Computed values

Calculations on the (100) CoTi4 surface (I4/m) (14.0 Å thick) with hybrid DFT (HSE06) yield an electron work function of 3.7 eV. With BEEF-vdW, we obtain for the (110) Cu2HfIn surface (Fm-3m) (8.9 Å thick) an electron work function of 4.7 eV. Calculations on the (10-10) InPtSr surface (P-62m) (13.1 Å thick) with SevenNet-0 (machine-learned potential) yield a specific surface energy of 0.5 J m-2. With DFT-PBEsol, we obtain for GeHg2SnSr3 (C2/c) an enthalpy of formation of -0.6 eV/atom. With DFT (r2SCAN), we obtain for the (110) CuNiV2 surface (P4/mmm) (7.0 Å thick) a DOS within ~0.2 eV of EF of 1.118 states/eV per atom. Calculations on a substitutional P impurity at the O site (2-fold site) in indium orthovanadate-V (x_P = 6.25%) with PBEsol+U yield a total spin moment per cell of 1 Bohr magnetons and a largest local spin magnetic moment μ_spin of 0.989 Bohr magnetons. Calculations on the (11-20) surface of CaNbB4 (P6/mmm) (6.2 Å film) with DFT (LDA) yield an electron work function of 3.5 eV. Calculations on the (110) Cr2Hf3N5 surface (I4/mmm) (8.8 Å thick) with SevenNet-l3i5 (machine-learned potential) yield a specific surface energy of 1.0 J m-2. Calculations on Au3In2Sb (Cmcm) with HISS yield a computed bandgap of 0.0 eV. With hybrid DFT (HSE06), we obtain for the (010) surface of Pt6Cu5Al (Cmmm) (17.6 Å film) a DOS within ~0.2 eV of EF of 0.300 states/eV per atom. With DFT (r2SCAN), we obtain for the (101) surface of FeIr4Zn (P4/mmm) (10.5 Å film) (remark: not the ground state) a magnetization M of 0.6 μB per atom. With DFT-PBEsol, we obtain for Ir3CoSi2 (Pmc21) a DOS within ~0.4 eV of EF of 0.650 states/eV per atom, a spin polarization near EF of -4.12 %, a Voigt–Reuss–Hill shear modulus of 110.7 GPa, a Young's modulus (Voigt–Reuss–Hill average) of 293.8 GPa, a largest local spin magnetic moment μ_spin of 0.460 Bohr magnetons and a Poisson's ratio (Voigt–Reuss–Hill average) of 0.328. Calculations on the (110) surface of Sc2RuIn (P4/mmm) (6.9 Å film) with DFT (r2SCAN) yield a specific surface energy of 1.6 J m-2. Calculations on CVZr2 (P6_3/mmc) with HSE03 yield a computed bandgap of 0.0 eV. Calculations on the (110) N2STe2Y4 surface (C2/m) (11.1 Å thick) with DFT (r2SCAN) yield an ionization energy of 5.0 eV. Calculations on a neutral S vacancy (site 1 of 3) in NaAlP2S6 (Fdd2) (40-atom cell, from the pure elements) with hybrid DFT (HSE06) (remark: doubtful: it includes the strain energy of another functional's geometry) yield a formation energy of 1.1 eV. Calculations on the (100) surface of YCuBi2 (P4/nmm) (9.0 Å film) with DFT (r2SCAN) yield a nearest-neighbor distance averaged over all atoms of 2.827 angstrom, a film thickness t from the outermost nuclear positions of 7.584 angstrom and a minimum nearest-neighbour distance of 2.643 angstrom. Calculations on neutral La on the Ir site in IrLaZn (Pnma) (supercell of 24 atoms) with HISS yield a DOS within ~0.4 eV of EF of 0.448 states/eV per atom. Calculations on a neutral Co vacancy in MgCoB (P4/nmm) (24-atom cell) with DFT (r2SCAN) yield a mean radial displacement of the defect's first coordination shell (positive outward) of 0.061 angstrom and a maximum atomic displacement in the host lattice of 0.102 angstrom. With DFT (LDA), we obtain for Al2Co3GeTi2W (Pm) (remark: doubtful: it includes the strain energy of another functional's geometry) an enthalpy of formation of -0.4 eV/atom. With DFT (r2SCAN), we obtain for MgRh2 (P6_3/mmc) a DOS within ~0.4 eV of EF of 0.744 states/eV per atom. Calculations on Fe2B (I4/mcm) with DFT-PBEsol yield a DOS within ~0.2 eV of EF of 0.840 states/eV per atom, a spin polarization near EF of -9.61 % and a largest local spin magnetic moment μ_spin of 1.689 Bohr magnetons. When Fe2B (I4/mcm) is measured, the ordered moment is 1.9 μB (tetragonal CuAl2-type, for Fe). Calculations on the (100) CoGe2IrLa surface (I-4m2) (6.1 Å thick) with hybrid DFT (HSE06) (remark: doubtful: it includes the strain energy of another functional's geometry) yield a specific surface energy of 1.7 J m-2. With hybrid DFT (HSE06), we obtain for the (100) Au2SrZn2 surface (I4/mmm) (8.4 Å thick) a computed bandgap of 0.0 eV.